First-principles data

r²SCAN+rVV10 gives hexagonal CsTlO2 (P63/mmc) a V/N of 17.9 Å³/atom. r2SCAN predicts that rhombohedral B2O3 (boron trioxide) (R3m) has a magnetization M of 0.00 μB per atom. r2SCAN gives tetragonal LaRhN (P4/mmm) a magnetization M of 0.00 μB per atom. HSE06 predicts that rhombohedral Cu4BS3 (R-3) has an E_form of -0.17 eV per atom. HSE06 gives tetragonal KAcSn2O6 (I-42m) a theoretical bandgap of 3.18 eV. r²SCAN+U+rVV10 gives cubic Hg2Ni2OF6 (Fd-3m) a magnetization M of 0.00 μB per atom. Measurements on IrSi (Pnma) find a volume of 13.99 Å³/atom (diffraction). r2SCAN predicts that orthorhombic iridium monosilicide has a V/N of 14.1 Å³/atom. HSE06 with spin-orbit coupling predicts that imiterite (Ag2HgS2) has a theoretical bandgap of 1.45 eV. r²SCAN+rVV10 predicts that Na2Ca3Sb4 (P21/c) has an energy relative to competing phases of 21 meV/atom. In the lab, LiAsSe2 (Cc) shows a volume of 21.74 Å³/atom (100 K, diffraction). rev-vdW-DF2 predicts that β-LiAsSe2 has a V/N of 21.5 Å³/atom. r²SCAN+rVV10 predicts that monoclinic Y4Th3Te12 (Cm) has a crystal density of 6.10 g/cm3 and an E_coh per atom of 5.00 eV per atom. r²SCAN+U gives CrVO4-type vanadium(III) phosphate (Cmcm) an E_form of -2.57 eV per atom. r²SCAN+U gives RbBiO2 (C2/c) a crystal density of 6.34 g/cm3. r2SCAN gives monoclinic Ca2Rh2Sb (C2/c) a magnetization M of 0.00 μB per atom. r²SCAN+rVV10 gives tetragonal Tl2PbOF2 (P4/nmm) an E_form of -1.67 eV per atom. r2SCAN predicts that cubic CaGdRuH6 (F-43m) has an elastic shear modulus of 41 GPa and a Young's modulus of 104 GPa. r²SCAN+rVV10 predicts that LaAuGa2 (Cmcm) has a crystal density of 9.07 g/cm3, an energy relative to competing phases of 11 meV/atom, an E_coh per atom of 4.31 eV per atom and a DOS at E_F of 0.46 per eV per atom. r²SCAN+D4 predicts that rhombohedral NH4IO3 (R3m) has a magnetization M of 0.00 μB per atom. r²SCAN+U gives triclinic LiCoCrO3(PO4) (P1) a crystal density of 3.43 g/cm3. HSE06 gives USb2O6 (C2/m) a theoretical direct gap E_g^dir of 2.60 eV. r2SCAN predicts that tetragonal LiPtGe (P4/nmm) has an E_form of -0.54 eV per atom. r2SCAN gives orthorhombic CsFe4As3P (Amm2) an E_form of -0.25 eV per atom. As measured, LaC2 (I4/mmm) has a band gap of 0 eV (a metal, no gap). r2SCAN gives tetragonal lanthanum dicarbide a theoretical bandgap of 0.00 eV. r2SCAN gives trigonal Gd4AuO4N (P-3m1) a V/N of 16.8 Å³/atom. r2SCAN predicts that orthorhombic Li4Mn2AgAs3 (Pmm2) has a V/N of 17.1 Å³/atom. HSE06 predicts that cubic Eu2OsH6 (Fm-3m) has a bandgap calculated with the HSE06 hybrid functional of 2.07 eV. DD-RSH-CAM predicts that hexagonal K3P (potassium phosphide) (P63/mmc) has a theoretical bandgap of 1.23 eV. r2SCAN predicts that ZrCuZn (Imma) has a magnetization M of 0.43 μB per atom. PBE predicts that triclinic Lu4(CN2)3Cl6 (P1) has an E_form of -1.40 eV per atom. r2SCAN gives monoclinic LiCrGe2O6 (C2/c) a magnetization M of 0.00 μB per atom. r²SCAN+U predicts that monoclinic MnCr5O16 (P21/c) has a crystal density of 3.16 g/cm3 and an energy relative to competing phases of 40 meV/atom. r2SCAN gives orthorhombic PbCuO2 (Pmma) a maximum local magnetic moment of 0.50 μ_B, a saturation magnetization of 0.00 T and an energy change from FM to the most stable non-FM ordering of -62.7 meV per magnetic atom.